Simulation summary

DFT-PBEsol run on HgV2O6 in Amm2 finished: atomic volume = 18 A^3/atom [experiment: HgV2O6 (Pbca): volume 11.81 Å³/atom (diffraction)]
DFT-PBEsol run on Ga2AlCu3Te6 in Cm, Cm configuration, 40% heteroatomic pairs finished: atomic volume = 27 A^3/atom